Within r²SCAN, the H<sub>i</sub> defect in CoRu<sub>3</sub>As<sub>8</sub> (P2/m, monoclinic) is found to have a change in the cell's net magnetic moment due to a single hydrogen interstitial of 0.00 Bohr magnetons. Within HSE06, Ga<sub>8</sub>P<sub>8</sub>H<sub>3</sub>Cl<sub>3</sub> (C2/m, monoclinic) is found to have a theoretical E<sub>g</sub> of 2.34 eV. perovskite YVO<sub>3</sub> (Pnma, orthorhombic) was studied in HSE06, where its average volume per atom equals 11.2 A^3/atom. As measured, it has a volume of 11.14 Å³/atom (diffraction). In<sub>2</sub>Zr<sub>6</sub>C<sub>3</sub>S<sub>6</sub> (P-31m, trigonal) was studied in r²SCAN, where its shear modulus of elasticity equals 46.9 GPa and its Young's modulus E equals 113 GPa. Zr<sub>2</sub>Fe<sub>2</sub>GeSi (P-6, hexagonal) was studied in r²SCAN, where its energy of the FM state above the lowest magnetic order (collinear or noncollinear) equals 72 meV per magnetic atom. Tl<sub>2</sub>ZrO<sub>3</sub> (Pnma, orthorhombic) was studied in HSE06, where its theoretical E<sub>g</sub> equals 2.70 eV. KIn2AsSe2 (R3m) was studied in r2SCAN+rVV10, where its net magnetization equals 0.00 μB/atom. Within r²SCAN, the (101) facet of Cu<sub>5</sub>SiAsS<sub>7</sub> (P2<sub>1</sub>, monoclinic) is found to have a γ<sub>surf</sub> of 0.26 J/m^2. Within r²SCAN, Ca<sub>3</sub>Co<sub>2</sub>PdN<sub>2</sub> (P-4m2, tetragonal) is found to have a shear modulus of elasticity of 45 GPa and a Young's modulus E of 117 GPa. Within r²SCAN, the (211) facet of Ni<sub>2</sub>Pt<sub>3</sub> (P4/m, tetragonal) is found to have a vacuum work function of 5.16 eV. The (201) facet of Ti<sub>3</sub>BN (Pnma, orthorhombic) was studied in r²SCAN, where its γ<sub>surf</sub> equals 2.79 J/m^2. Within HSE06, CuZnSc<sub>2</sub>GaO<sub>6</sub> (P2<sub>1</sub>/m, monoclinic) is found to have a theoretical smallest valence-to-conduction band separation at the same k-point of 3.16 eV. The (110) facet of Gd<sub>3</sub>ZnO (Pm-3m, cubic) was studied in r2SCAN+rVV10, where its vacuum work function equals 2.87 eV. Sc<sub>2</sub>S<sub>3</sub> (R-3m, rhombohedral) was studied in evGW0 from r2SCAN, where its evGW0 direct band gap equals 4.11 eV. In the lab, Sc2S3 (Fddd) shows a band gap of 2.53 eV (powder, diffuse reflection spectroscopy). Within r2SCAN+U, Ac<sub>2</sub>Mg<sub>2</sub>O<sub>5</sub> (Ima2, orthorhombic) is found to have a net magnetization of 0.00 μB/atom. Na<sub>21</sub>Sr<sub>2</sub>O(CN<sub>2</sub>)<sub>11</sub>(NH<sub>2</sub>) (Cm, monoclinic) was studied in HSE06, where its theoretical E<sub>g</sub> equals 4.18 eV.